Simulation summary

GGA-PBEsol predicts that YAuOS (space group #67) ((001)-plane biaxial strain: +2%, cell clamped out of plane) (remark: doubtful) has an electron effective mass of 0.86 m_e. GGA-PBEsol predicts that InZrN2 (space group #227) has a density of states within about 0.4 eV of the Fermi level of 0.369 states/eV per atom and an energy relative to the P4/mmm order of 46.14 meV/atom. rVV10 predicts that CO2 (space group Pnma) has a volume of 14.0 Å³/atom. Experiment gives CO2 (Pa-3) a volume of 14.82 Å³/atom (150 K, diffraction). TM predicts that HgSbAs (space group #160) (remark: doubtful: it includes the strain energy of another functional's geometry) has a formation energy of 0.09 eV/atom. r²SCAN predicts that IrCuAl2 (space group Cmme) (-2.4% uniaxial strain along [010], other dimensions held) has a mean distance to the nearest neighbour of 2.516 Å, a shortest distance from Al to its first shell of neighbours of 2.508 Å and a longest distance from Al to its first shell of neighbours of 3.116 Å. HSE06+D3 gives C8H26Ga2N4 (space group #2) a computed smallest direct gap of 4.978 eV. GGA-PBEsol gives Na2MgTiS4 (space group #121) a volume of 20.3 Å³/atom. r²SCAN predicts that Fe3Mo (space group #223) (in the CrFe3 lattice) (remark: doubtful) has a magnetic moment of 1.47 μB/atom. HSEsol gives La4Y3AlO12 (space group #2) a computed band gap of 5.84 eV. r²SCAN predicts that Ti2ZrMoC4 (space group C2/m) has a density of states within about 0.2 eV of the Fermi level of 0.330 states/eV per atom, a shear modulus (Hill average) of 193.1 GPa, a Young's modulus (Hill average) of 468.6 GPa, a Poisson's ratio (Hill average) of 0.213, a longitudinal speed of sound in a polycrystal of 9.145 km/s and a transverse speed of sound in a polycrystal of 5.521 km/s. GGA-PBEsol gives CuInSTe (space group R3m) a bulk modulus of 59 GPa. LDA (VWN) gives Co3PtNi2 (space group #10) a density of states within about 0.2 eV of the Fermi level of 1.196 states/eV per atom, a spin polarisation near the Fermi level of -69.76 % and a largest spin moment on one atom of 1.746 μB. GW (G0W0@HSE06) predicts that PbS3 (space group P21/m) (at 1.5 GPa) (remark: doubtful) has a computed band gap of 0.67 eV. SevenNet-0 (machine-learned potential) predicts that Pb2SnS3 (space group #59) has a formation energy of -0.50 eV/atom. PET-OMAD-S (machine-learned potential) predicts that Sc2InTe (space group R3m) has a bulk modulus of 64 GPa. r²SCAN predicts that Pb5HgS6 (space group #12) (+0.8% isotropic strain within the (001) plane) has a hole mass (harmonic mean over directions) of 0.445 m_e, an energy relative to the unstrained cell of 0.708 meV/atom and a mean in-plane stress, positive in tension of 0.576 GPa. r²SCAN gives In2NBi (space group #156) a density of states within about 0.2 eV of the Fermi level of 0.337 states/eV per atom. LDA+U predicts that YCu2As2 (space group #164) has a density of states within about 0.2 eV of the Fermi level of 0.428 states/eV per atom. SevenNet-l3i5 (machine-learned potential) gives Ba3ZnN2O (space group P4/mmm) a volume of 22.8 Å³/atom. GGA-PBEsol predicts that Cu2STe (space group #160) (4.5 GPa) has a density of states within about 0.4 eV of the Fermi level of 0.625 states/eV per atom. WC predicts that Nb6ON5 (space group #139) has a density of states within about 0.4 eV of the Fermi level of 0.581 states/eV per atom. r²SCAN gives PbN3I (space group #11) a computed smallest direct gap of 2.770 eV. r²SCAN predicts that alpha-Ga2O3 (space group R-3c) (+4.5% shear strain between [11-20] and [1-100]) has an onset of strong absorption (10 per μm) of 4.820 eV, a reflectance at 589 nm of 11.03 %, a refractive index at 589 nm of 1.995, an extinction coefficient at 589 nm of 0.000, a refractive index at 193 nm of 2.257 and an extinction coefficient at 193 nm of 0.303. When Ga2O3 (R-3c) is measured, the refractive index is 2.01 (film, 269 nm, at 633 nm, spectroscopic ellipsometry). GGA-PBEsol predicts that AgSe (space group #87) (uniaxially strained by +2.4% along [001], zero transverse strain) has a computed band gap of 0.00 eV. PBEsol+DMFT gives FeGe2 (space group I4/mcm) (-1.5% uniaxial strain along [001]) a computed band gap of 0.00 eV. As measured, unstrained FeGe2 (I4/mcm) has a band gap of 0 eV (metallic, no gap). AM05 gives Ag2SnSbTe4 (space group #10) a density of states within about 0.2 eV of the Fermi level of 0.272 states/eV per atom. r²SCAN predicts that Ti3Co4Cu (space group #166) has a bulk modulus of 202 GPa. r²SCAN gives V3Re3Sb2 (space group #155) a density of 13.00 g/cm³, a mean distance to the nearest neighbour of 2.548 Å, a lattice constant a of 7.014 Å, a lattice constant c of 8.586 Å and a mean distance from the Re site to its 14 nearest neighbours of 2.884 Å. PET-OMat-S (machine-learned potential) gives CaLaIrZn (space group Amm2) (remark: without LO-TO splitting) a highest zone-center phonon of 191 cm-1. MACE-MPA-0 (machine-learned potential) gives KBi2 (space group Fd-3m) a volume of 36.8 Å³/atom. GGA-PBEsol gives Pb3Cd2S2Te3 (space group #8) a density of 7.760 g/cm³, a mean distance to the nearest neighbour of 2.880 Å, a lattice constant a of 14.43 Å, a lattice constant b of 4.268 Å, a lattice constant c of 10.36 Å and a β of the conventional cell of 119.8 °. WC gives FeAlGe (space group #107) a density of states within about 0.2 eV of the Fermi level of 0.280 states/eV per atom, a mean Fermi velocity of 4.225 10⁵ m/s, a spin polarisation near the Fermi level of 54.54 % and a largest spin moment on one atom of 1.066 μB.